DFT results

[HSE12] GaNaAs [C2/m, no. 12], at 1.5 GPa (remark: without LO-TO splitting): highest phonon wavenumber at q = 0 (without LO–TO splitting) = 278 cm^-1
[SevenNet-l3i5 (machine-learned potential)] ScCsS2 [R-3m, no. 166] (remark: without LO-TO splitting): highest phonon wavenumber at q = 0 (without LO–TO splitting) = 297 cm^-1
[PET-OMat-S (machine-learned potential)] Ga2Al3As4P [R3m] (remark: without LO-TO splitting): highest phonon wavenumber at q = 0 (without LO–TO splitting) = 424 cm^-1
[DFT-PBEsol] ordered GaAs0.8Sb0.2 [R3m, no. 160], on the lattice of In5As4Sb (remark: without LO-TO splitting): highest phonon wavenumber at q = 0 (without LO–TO splitting) = 197 cm^-1
[rVV10] W2CSe2 [R-3m, no. 166] (remark: without LO-TO splitting): highest phonon wavenumber at q = 0 (without LO–TO splitting) = 616 cm^-1
[DFT-PBEsol] Lu2C3N6 [R-3c], +0.8% uniaxial strain along [1-100] (remark: without LO-TO splitting): highest phonon wavenumber at q = 0 (without LO–TO splitting) = 2244 cm^-1; vs experiment: unstrained Lu2C3N6 (R-3c): highest zone-centre phonon 2080 cm⁻¹ (infrared)
[vdW-DF2] half-Heusler IrHfSb (remark: without LO-TO splitting): highest phonon wavenumber at q = 0 (without LO–TO splitting) = 151 cm^-1
[DFT-r2SCAN] Ca2CN2F2 [P-3m1, no. 164] (remark: without LO-TO splitting): highest phonon wavenumber at q = 0 (without LO–TO splitting) = 2180 cm^-1
[DFT-r2SCAN] ordered In0.5Al1.5NAs [P3m1, no. 156], at 5 GPa (remark: without LO-TO splitting): highest phonon wavenumber at q = 0 (without LO–TO splitting) = 719 cm^-1
[DFT-r2SCAN] La3Rb3S3Te2Se [Cm, no. 8] (remark: without LO-TO splitting): highest phonon wavenumber at q = 0 (without LO–TO splitting) = 212 cm^-1
[DFT-HSE06] Ni2PtCo [P4/mmm] (remark: doubtful: the cell isn't fully relaxed; without LO-TO splitting): highest phonon wavenumber at q = 0 (without LO–TO splitting) = 248 cm^-1
[DFT-PBEsol] WMo2Cr3B6 [C2, no. 5] (remark: without LO-TO splitting): highest phonon wavenumber at q = 0 (without LO–TO splitting) = 795 cm^-1
[DFT-r2SCAN] Mg2Zn3Te5 [I-4m2] (remark: without LO-TO splitting): highest phonon wavenumber at q = 0 (without LO–TO splitting) = 304 cm^-1
[DFT-PBEsol] InAuGe2O6 [R3, no. 146] (remark: without LO-TO splitting): highest phonon wavenumber at q = 0 (without LO–TO splitting) = 628 cm^-1
[DFT (LDA)] SrSbNO2 [Ima2, no. 46] (remark: without LO-TO splitting): highest phonon wavenumber at q = 0 (without LO–TO splitting) = 823 cm^-1
[DFT-r2SCAN] ordered In0.4Al0.6As0.6P0.4 [R3m, no. 160], at 1.5 GPa (remark: without LO-TO splitting): highest phonon wavenumber at q = 0 (without LO–TO splitting) = 460 cm^-1
[DFT (LDA)] Ba2CuS3 [Immm] (remark: without LO-TO splitting): highest phonon wavenumber at q = 0 (without LO–TO splitting) = 318 cm^-1
[DFT-r2SCAN] PdAg2S2 [Cmc21, no. 36], on the lattice of Na2PdS2 (remark: without LO-TO splitting): highest phonon wavenumber at q = 0 (without LO–TO splitting) = 316 cm^-1
[DFT-r2SCAN] MgZrTiO5 [Cmc21], at 2 GPa (remark: without LO-TO splitting): highest phonon wavenumber at q = 0 (without LO–TO splitting) = 765 cm^-1
[SevenNet-l3i5 (machine-learned potential)] In2Ni4Au2BC [I4/mmm, no. 139] (remark: without LO-TO splitting): highest phonon wavenumber at q = 0 (without LO–TO splitting) = 833 cm^-1
[DFT-HSE06] NiCoIrTa [I-4m2, no. 119] (remark: without LO-TO splitting): highest phonon wavenumber at q = 0 (without LO–TO splitting) = 218 cm^-1
[DFT (LDA)] KHSe [R3m] (remark: without LO-TO splitting): highest phonon wavenumber at q = 0 (without LO–TO splitting) = 2252 cm^-1
[DFT-PBEsol] LiBiSSe [R3m] (remark: without LO-TO splitting): highest phonon wavenumber at q = 0 (without LO–TO splitting) = 252 cm^-1
[PET-OMAD-S (machine-learned potential)] Mg2BaN2 [P-3m1, no. 164] (remark: without LO-TO splitting): highest phonon wavenumber at q = 0 (without LO–TO splitting) = 477 cm^-1